| Compound | Symmetry | System | Theory | Remark | Result | lab value |
|---|---|---|---|---|---|---|
| NaCoAlF6 | P321 | - | DFT-r2SCAN | - | maximum local spin moment 2.790 Bohr magnetons | - |
| Ni5AgF12 | Cmmm | - | PBE+U | - | maximum local spin moment 1.840 Bohr magnetons | - |
| CuCrV2O8 | C2/m | - | PBE+U | - | maximum local spin moment 2.830 Bohr magnetons | - |
| Ca3VO4 | Pm-3m | - | DFT-HSE06 | - | maximum local spin moment 2.358 Bohr magnetons | - |
| CsMnH3 | Pm-3m | - | PW91 | - | maximum local spin moment 4.172 Bohr magnetons | - |
| MnZnO2 | Pmc2_1 | (001) in-plane biaxial strain of -1% | optB88-vdW | - | maximum local spin moment 4.516 Bohr magnetons; strain-induced change in total energy 1.246 meV atom⁻¹; half-trace of the in-plane stress tensor (compression negative) -1.528 GPa | - |
| La4Fe3Si5 | Amm2 | - | DFT-PBE | - | maximum local spin moment 1.770 Bohr magnetons | - |
| Ba2LaRuO6 | C2/m | - | DFT-PBEsol | - | maximum local spin moment 1.498 Bohr magnetons; energy difference ΔE with respect to the P-1 phase -0.01 meV atom⁻¹ | ordered moment 1.96 μB (for Ru, give or take 0.1, by neutron diffraction) |
| Tl2CoFeF7 | Imma | - | PBE+U | - | maximum local spin moment 4.410 Bohr magnetons | - |
| NiBr2 | R-3m | ε_biax = +2.4% in the (0001) plane, all other strains zero | vdW-DF-C09 | - | maximum local spin moment 1.365 Bohr magnetons; strain-induced change in total energy 9.088 meV atom⁻¹; half-trace of the in-plane stress tensor (compression negative) 2.572 GPa | unstrained NiBr2 (CdCl2 type, R-3m): ordered moment 2 μB (for Ni) |
| Ca2CoWS6 | Fm-3m | at 8 GPa | AM05 | - | maximum local spin moment 0.486 Bohr magnetons | - |
| TbAs | I4/mmm | on the lattice of TbP | DFT-PBE | - | maximum local spin moment 5.777 Bohr magnetons | unstrained TbAs (NaCl type): ordered moment 7.7 μB (for Tb, low temperature, neutron diffraction) |
| Pb3Co2Si4O14 | C2 | - | PBE+U | - | maximum local spin moment 2.980 Bohr magnetons | - |
| K3CuFeO4 | Cmcm | - | PBE+U | - | maximum local spin moment 2.990 Bohr magnetons | - |
| cubic K2ReBr6 | - | - | DFT-PBEsol | not the ground state | maximum local spin moment 2.162 Bohr magnetons | - |
| Y2Cr17C3 | R-3m | - | DFT-PBE | - | maximum local spin moment 0.000 Bohr magnetons | - |
| Ni4SiO7 | P6_3 | - | PBE+U | - | maximum local spin moment 1.780 Bohr magnetons | - |
| NaFeAsO4 | Pnma | - | HSEsol | not the ground state | maximum local spin moment 3.465 Bohr magnetons | - |
| GdMoO4F | P21/c | - | PBE+U | - | maximum local spin moment 6.840 Bohr magnetons | - |
| Li5V2F13 | C2/m | - | DFT-r2SCAN | - | maximum local spin moment 0.990 Bohr magnetons | - |
| La3GdO4Br4 | P4mm | - | PBE+U | - | maximum local spin moment 6.840 Bohr magnetons | - |
| yavapaiite-type BaMoP2O8 | - | (001) in-plane biaxial strain of +1.6% | DFT (LDA) | doubtful: differences from other cells or methods may come from unequal k-meshes, smearings or other settings | maximum local spin moment 1.012 Bohr magnetons | unstrained BaMoP2O8 (monoclinic yavapaiite-type, C2/m): ordered moment 1.42 μB (for Mo, 1.5 K, neutron powder diffraction) |
| FeBrCl | - | sheet | PBE+U | - | maximum local spin moment 3.747 Bohr magnetons | - |
| K3Fe2F9 | P-62c | - | DFT-r2SCAN | - | maximum local spin moment 4.240 Bohr magnetons | - |